First-principles data

rhombohedral Bi2Se2Te [R3m], +3% biaxial strain in the (0001) plane | HSE06+D3 | calculated E_g^dir 0.580 eV | energy relative to the unstrained structure 13.60 meV/atom | average of the two in-plane principal stresses (tension taken as positive) 2.325 GPa [measured: unstrained Bi2Se2Te (alloy, R-3m): band gap = 0.25 eV (ARPES at 10-80 K)]
face-centered cubic argon | HSE06+D3 | cell volume per atom 43.1 Å^3/atom
MgHfRh4Zn2 [P4/mmm] | r2SCAN meta-GGA | unit-cell edge length a 4.379 Å | lattice parameter c 6.060 Å | ρ_calc 10.65 g cm⁻³ | mean nearest-neighbour (NN) spacing 2.642 Å
orthorhombic MnFe3PtPd [Pmm2] | GGA-PBEsol (remark: doubtful) | cell volume per atom 12.5 Å^3/atom
rhombohedral MgZnSSe [R3m], +1% biaxial strain in the (10-10) plane | GGA-PBEsol (remark: without LO-TO splitting) | highest-frequency Γ mode without LO–TO splitting 342 cm-1
Mg2Sc2MnS6 [C2/m] | HSE06 hybrid DFT | calculated VBM–CBM gap 2.11 eV
orthorhombic TaNb3N4 [Pmm2] | LDA (VWN) | DOS within ~0.4 eV of E_F 0.212 states/eV per atom
Mn2Fe2PdNi3 [C2/m] | r2SCAN meta-GGA | DOS within ~0.4 eV of E_F 0.626 states/eV per atom | largest atomic spin magnetic moment 3.844 Bohr magnetons
Al5As4Sb [I-4], +0.75% uniaxial strain along [001] | r2SCAN meta-GGA | cell volume per atom 24.1 Å^3/atom
WN [P63mc] | r2SCAN meta-GGA | DOS within ~0.4 eV of E_F 0.361 states/eV per atom
hexagonal Ba3Mn2O3S4 [P63] | r2SCAN meta-GGA | DOS within ~0.4 eV of E_F 0.181 states/eV per atom | spin polarization near E_F 99.23 % | largest atomic spin magnetic moment 3.824 Bohr magnetons
TaTiRu2 [P4/mmm] | HSE06 hybrid DFT (remark: doubtful: it includes the strain energy of another functional's geometry) | formation energy -0.75 eV/atom
cubic Ti4Co3IrSb4 [P-43m] | HSE06 hybrid DFT | calculated E_g^dir 1.133 eV | median energy of optical transitions 4.077 eV
orthorhombic LaNi2Ge [Cmcm], +0.8% biaxial strain in the (001) plane | GGA-PBEsol | DOS within ~0.2 eV of E_F 0.745 states/eV per atom | energy relative to the unstrained structure 0.914 meV/atom | average of the two in-plane principal stresses (tension taken as positive) 1.122 GPa
tetragonal Fe7Co3PdNi3 [P4mm] | HISS | calculated VBM–CBM gap 0.00 eV
Ag5SnSb [P4/mmm], on the lattice of Pt5SnSb | r2SCAN meta-GGA | mean nearest-neighbour (NN) spacing 2.745 Å | first-shell ⟨d⟩ at the Ag site 2.820 Å
orthorhombic V2SSe3 [Pmn21], +1.5% biaxial strain in the (001) plane | r2SCAN+rVV10 | calculated VBM–CBM gap 0.00 eV
trigonal SnS2O6 [P-3m1] | optB88-vdW | calculated E_g^dir 2.073 eV
trigonal Ni2CoAl3 [P3m1] | HSE03 | DOS within ~0.2 eV of E_F 0.323 states/eV per atom | spin polarization near E_F -13.50 % | largest atomic spin magnetic moment 1.998 Bohr magnetons
orthorhombic Ga4AlSb2As3 [Imm2] | GGA-PBEsol | compression modulus 61 GPa
tetragonal K2NaLaF6 [P4/mbm] | MS1 | configurational energy (I4/m ordering taken as zero) 34.86 meV/atom
hexagonal Zr4C2TeSe [P-6m2] | SevenNet-l3i5 (machine-learned potential) | cell volume per atom 17.6 Å^3/atom
SrPbH2O2ClBr [P3m1] | GGA-PBEsol | m_e* 0.46 m0
cubic Ru2CoSi [F-43m] | HSEsol | frequency of the lowest Γ-point optical mode (negative values denote imaginary frequencies) 224.3 cm-1